MgNiFe4O8 (space group R3m) | SCAN | computed electronic band gap 0.73 eV; vs experimental value: MgNiFe4O8 (alloy, Fd-3m): band gap 1.85 eV (nanostructure, diffuse reflectance)
CsMnI3 (space group P6_3/mmc), +1.2% shear strain between [1-100] and [0001] | DFT (PBE) | mean NN distance 3.163 Å | shortest Cs–X distance (X in the first shell) 4.185 Å | largest Cs–ligand distance in the first coordination shell 4.338 Å
Y3Si6N11 (space group P4bm), at 4.5 GPa | DFT (PBE) | a-axis lattice constant 9.861 Å | lattice constant c 4.834 Å | volumetric mass density 4.163 g/cc | mean NN distance 1.812 Å | shortest N–X distance (X in the first shell) 1.673 Å | largest N–ligand distance in the first coordination shell 1.750 Å
Sc3Ga2AlN6 (space group P3m1) | PET-MAD-S 1.6 (machine-learned potential) | bulk modulus 162 GPa
Ga7AlAs8 (space group P3m1) | PET-OMAD-S (machine-learned potential) | E_f -0.32 eV/atom
Li2TaNbO6 (space group R3), -1.2% biaxial strain in the (0001) plane | PET-OMAD-S (machine-learned potential) | energy relative to the unstrained structure 2.139 meV atom⁻¹ | average in-plane stress (σxx + σyy)/2 (tensile > 0) -2.720 GPa
CuGaW2O8 (space group P2), -4.5% biaxial strain in the (001) plane | DFT (PBE) | a-axis lattice constant 4.458 Å | length of lattice vector b 5.471 Å | lattice constant c 5.186 Å | volumetric mass density 8.257 g/cc | mean NN distance 1.884 Å | shortest O–X distance (X in the first shell) 1.815 Å
W6PtCo (space group Pm-3) | DFT (PBEsol) | volumetric mass density 18.77 g/cc | mean NN distance 2.514 Å | a-axis lattice constant 4.933 Å | ⟨d⟩ from the Co site to its 12 NNs 2.750 Å
CdZnO2 (space group R3m) | DFT (r2SCAN) | volume 13.9 Å³ per atom
CoZnS2 (space group Cm) | DFT (PBEsol) | E_f -0.46 eV/atom
VMnAlC (space group P3m1), P3m1 order with 33% unlike pairs | DFT (PBEsol) | magnetic moment 0.38 Bohr magnetons per atom
Li4MnCo3O8 (space group R-3m), -1% biaxial strain in the (0001) plane | DFT (PBE) (remark: doubtful) | N(E) within ~0.4 eV of EF 0.267 states/eV per atom
In2TeS (space group R-3m), at 0.5 GPa | SevenNet-0 (machine-learned potential) | volume 27.0 Å³ per atom
In6P3As2Sb (space group P3m1) | PET-OMAD-S (machine-learned potential) | E_f -0.15 eV/atom
ScTaO4 (space group Cmmm), -3% biaxial strain in the (100) plane | DFT (PBEsol) | lowest optical phonon frequency at Γ (imaginary shown as negative) 84.52 cm-1 | mean electronic dielectric constant ε∞ 5.406
InGaZnO4 (space group R3m), -1.5% uniaxial strain along [0001] | DFT (PBEsol) | mean lateral strain ε_lat 0.513 %
Na4RuPtSb4 (space group C2/m), +1.5% uniaxial strain along [010] | BLYP | N(E) within ~0.2 eV of EF 0.462 states/eV per atom
MgCdZnO3 (space group Cm) | PBEsol+U | volume 12.7 Å³ per atom
Cu4Mn4PAs3 (space group Amm2) | MACE-MPA-0 (machine-learned potential) (remark: not the ground state) | GH 27.30 GPa | modulus of elasticity (Hill average) 71.51 GPa | νH 0.309 | polycrystalline longitudinal sound velocity 3.705 km s⁻¹ | polycrystalline shear wave velocity 1.946 km s⁻¹ | ΘD (elastic) 268.8 K
RuPtInSb (space group Cm), +2.4% biaxial strain in the (001) plane | DFT (r2SCAN) | N(E) within ~0.2 eV of EF 0.441 states/eV per atom | energy relative to the unstrained structure 16.49 meV atom⁻¹ | average in-plane stress (σxx + σyy)/2 (tensile > 0) 5.423 GPa
TiAl2 (space group Cmmm), +1% uniaxial strain along [010] | DFT (LDA) | volume 15.3 Å³ per atom; vs experimental value: unstrained TiAl2 (Cmmm): volume 16.09 Å³/atom (diffraction)
Cd6Mg2S3Se5 (space group R3m) | DFT (PBEsol) (remark: doubtful) | N(E) within ~0.4 eV of EF 0.083 states/eV per atom
rock salt AlN | DFT (PBE) | static dielectric constant κ 19.6; vs experimental value: AlN (P63mc): static permittivity 8.8 (at 10 GHz)
Sr2TiFeO6 (space group Fm-3m), +3% uniaxial strain along [110] | WC (remark: doubtful) | magnetic moment 0.21 Bohr magnetons per atom